Computed values

InAlGa2PSb3 (Cm) by rev-vdW-DF2 → volume per atom 29.1 Å3/atom
CuInSe2 (Pm), at 0.5 GPa by HSE06+D3(BJ) → volume per atom 21.6 Å3/atom; vs measured: CuInSe2 (I-42d) at ambient pressure: volume = 24.29 Å³/atom (diffraction)
CsKPdH2 (R3m) by N12 → volume per atom 29.4 Å3/atom
Al$_{4}$NAs$_{2}$P (No. 82) by vdW-DF3-opt2 → volume per atom 18.6 Å3/atom